Computed values

When GaAlSSe2 (space group Pmm2) is calculated with PET-OMat-S (machine-learned potential), the volume per atom is 28 Å3/atom. We ran PET-OMAD-S (machine-learned potential) on Ga2Cu6Ca (space group P4/mmm) and found that its volume per atom is 15 Å3/atom. When CrPd2O6 (space group C2/m) (spins ferromagnetic) is calculated with r2SCAN+rVV10, the volume per atom is 11 Å3/atom. We ran PET-OMAD-S (machine-learned potential) on ZnBa2AsSb (space group Cmc21) and found that its volume per atom is 33 Å3/atom. We ran WC on SnLa2SrO6 (space group R-3) and found that its volume per atom is 16 Å3/atom. When NbZrSi2 (space group P-6m2) (external pressure of 5 GPa) is calculated with OFR2, the volume per atom is 17 Å3/atom. When WTaCo3Ir (space group R3m) is calculated with PBEsol, the volume per atom is 13 Å3/atom. We ran LDA on Cd3Zn3SeTe5 (space group P2/m) and found that its volume per atom is 24 Å3/atom. We ran HSE06+D3(BJ) on C5H8NO3PS (space group P21/c) (external pressure of 4.5 GPa) and found that its volume per atom is 9 Å3/atom. Experimentally, C5H8NO3PS (P21/c) at ambient pressure has a volume of 10.47 Å³/atom (180 K, diffraction). We ran PBEsol on Ru2CoAl (space group P4/mmm) and found that its volume per atom is 13 Å3/atom. We ran PET-OMAD-S (machine-learned potential) on ZrTa3Pt2Ge4 (space group Cm) (-0.5% uniaxial strain along [001]) and found that its volume per atom is 17 Å3/atom. We ran PBEsol on ordered Cd0.5Zn0.5Se0.75Te0.25 (space group C2) (+0.5% equibiaxial strain in (001)) and found that its volume per atom is 27 Å3/atom. When Y3RhZn2 (space group P4/mmm) is calculated with r2SCAN, the volume per atom is 22 Å3/atom. We ran MACE-MPA-0 (machine-learned potential) on Ru2SrSe6 (space group P-31m) and found that its volume per atom is 24 Å3/atom. When HfTa6P4 (space group P-6m2) is calculated with vdW-DF3-opt1, the volume per atom is 16 Å3/atom. We ran PBEsol on Ni3Nb (space group Pmmn) and found that its volume per atom is 12 Å3/atom. Experiment gives Ni3Nb (Pmmn) a volume of 12.44 Å³/atom (diffraction). When MoBa3O6 (space group C2/m) is calculated with HSE06, the volume per atom is 17 Å3/atom. When PdO2F2 (space group P-1) is calculated with HSE06+D3, the volume per atom is 13 Å3/atom. When NiLa2P (space group Pnma) is calculated with PBEsol, the volume per atom is 22 Å3/atom. When CoAuO2 (space group P63/mmc) (uniaxially strained by -2.25% along [0001]) is calculated with r2SCAN+rVV10, the volume per atom is 11 Å3/atom. We ran PBEsol on SnYbLi (space group P-6m2) and found that its volume per atom is 23 Å3/atom. We ran PBEsol on ordered GaP0.6As0.4 (space group C2) and found that its volume per atom is 21 Å3/atom. When TiNaSe2 (space group C2/c) is calculated with r2SCAN, the volume per atom is 23 Å3/atom. We ran PBEsol on GdRbSeS (space group P2/m) and found that its volume per atom is 29 Å3/atom. When BiZnCaSb (space group I4/mmm) (-1% equibiaxial strain in (100)) is calculated with HSE06, the volume per atom is 27 Å3/atom. We ran r2SCAN on Ge2SiN4 (space group I-42d) (uniaxially strained by -2% along [001]) and found that its volume per atom is 11 Å3/atom. When ScB3N4 (space group P-43m) (ordered P-43m structure) is calculated with OFR2, the volume per atom is 8 Å3/atom. We ran HSE06 on CuPd2CaSrGe3 (space group P1) (uniaxially strained by -1% along [001]) and found that its volume per atom is 20 Å3/atom. We ran PBEsol on AuAl3O6 (space group P-1) (external pressure of 2 GPa) and found that its volume per atom is 10 Å3/atom. We ran r2SCAN on Ge4SnSTe4 (space group R-3m) (at 0.5 GPa) and found that its volume per atom is 26 Å3/atom. When V2Nb5 (space group I4/mmm) (-2.4% equibiaxial strain in (001)) is calculated with PBEsol, the volume per atom is 16 Å3/atom. When In4PdNi3Sr4 (space group Pm) (+2% equibiaxial strain in (010)) is calculated with SevenNet-l3i5 (machine-learned potential), the volume per atom is 25 Å3/atom.